First-principles data

In6P5As (space group C222), neutral P interstitial, 24-atom cell, from the pure elements by DFT-PBE => formation energy 2.62 eV
TaTiCN (space group R3m, No. 160), phosphorus on the nitrogen site, 14.3% P by DFT-r2SCAN => density of states within about 0.4 eV of the Fermi level 0.330 states/eV per atom
NiSi2, (111)-cut slab, about 9 Å thick, with W for the outermost Si by DFT-PBEsol => density of states within about 0.2 eV of the Fermi level 0.878 states/eV per atom
hexagonal Gd2O3 (space group P-3m1) by MACE-MPA-0+D3(BJ) (machine-learned potential) => volume 14.1 Å³ per atom [expt.: Gd2O3 (Ia-3): volume 15.70 Å³/atom (diffraction)]
TaYBr3Cl5 (space group P1, No. 1) by DFT (LDA) => volume 27.3 Å³ per atom
Al3GaSb4 (11-20) (space group R3m, No. 160), 4.4 Å film by DFT-PBE => electron affinity 3.70 eV
SnSb (space group I-4m2), (100) surface, 15.1 Å film by PET-OMat-S (machine-learned potential) => surface energy 0.26 J/m²
AlGaN2 (11-20) (space group P3m1, No. 156), 7.8 Å film by HSE06@PBE => electron affinity 3.01 eV
periclase (MgO), (110) face, 19.3 Å film by r²SCAN+D4 => electron affinity 2.10 eV [expt.: MgO (rocksalt, Fm-3m): electron affinity 0.85 eV (300 K)]
SnGeSi4O12 (space group C2, No. 5) by optB88-vdW (remark: doubtful: it includes the strain energy of another functional's geometry) => energy of mixing from GeSi2O6 and SnSi2O6 in the C2 structure 3.986 meV/atom
HfTi2CN2 (space group Imm2, No. 44), neutral vacant nitrogen site (site 2 of 2), 30-atom cell by DFT-PBEsol => density of states within about 0.4 eV of the Fermi level 0.335 states/eV per atom
WTeMo2O12 (space group I4mm) by DFT-PBE => density 5.137 g/cm³, mean distance to the nearest neighbour 1.864 Å, lattice constant a 7.606 Å, lattice constant c 7.769 Å, mean distance from W to its 5 nearest neighbours 1.914 Å, mean distance from Te to its 5 nearest neighbours 1.920 Å
GaAlIn4N6 (space group Cm, No. 8) by PET-OMat-S (machine-learned potential) => shear modulus (Hill average) 67.03 GPa, Young's modulus (Hill average) 172.5 GPa, highest zone-centre vibration of the computed cell 665.5 cm⁻¹, energy of mixing from In2GaN3 and In2AlN3 in the Cmc21 structure 1.286 meV/atom
2H-AlN (11-20), 6.3 Å film by HSE06@PBE => ionization potential 6.76 eV [expt.: AlN (P63mc): ionisation energy 9.5 eV (air-exposed epitaxial film, unchanged after sputter and anneal, synchrotron ARUPS)]
ZrHf2S4Se2 (space group Cm, No. 8) by PET-OMat-S+D3(BJ) (machine-learned potential) => bulk modulus 38 GPa
Hf2CN (space group C2/m, No. 12), oxygen on the nitrogen site (site 1 of 2), 25% O by DFT-PBE (remark: doubtful: the average over energy may be far from the value at the Fermi level itself, and can even change the other way) => density of states within about 0.4 eV of the Fermi level 0.260 states/eV per atom